Calculated properties

crystal  symmetry  system  measured  functional  cell volume per atom [Å^3/atom]
ZnMgSi2Sb4  I-4, #82  -  -  HSE06  29
SnGe7Si4  P1, #1  (001)-plane biaxial strain: -1.6%  -  r²SCAN  22
InAl3N4  Pm  -2% biaxial strain in the (010) plane  -  r²SCAN  11
SnHgK2Se4  I-42m, #121  external pressure of 4 GPa  SnHgK2Se4 (I-42m) at ambient pressure: volume 28.27 Å³/atom (diffraction)  PBEsol  24
AlY2ScN4  R-3m, #166  -  -  LDA  12
ordered PtS1.75Te0.25  R3m, #160  -  -  PBEsol  21
Ni2SrAs2  I4/mmm, #139  (100)-plane biaxial strain: +3%  -  optB88-vdW  19
AlGaZn2Sc  Imm2, #44  -  -  PET-OMat-S (machine-learned potential)  17
ZnHf5  P-62m, #189  -  -  PBEsol  20
YSAt  P21/m  -  -  HSE03  39
D019 Co3W  -  under uniaxial strain of -1% in the [0001] direction  unstrained Co3W (P63/mmc): volume 11.69 Å³/atom (diffraction)  EAM (force field)  12
PtGe2  Pnnm, #58  -  volume 17.39 Å³/atom (diffraction)  r2SCAN+D3(BJ)+SOC  17
Si4GeC3  P-43m, #215  (001)-plane biaxial strain: -0.8%  -  optB88-vdW  13
Hf3PtS3Se5  P3m1  +1% biaxial strain in the (0001) plane  -  r2SCAN+rVV10  23
SnNa2K2O4  C2/m, #12  -  -  LDA  15
Ni3CoLa4Ca2  Cm, #8  (001)-plane biaxial strain: -1%  -  r2SCAN+SOC  26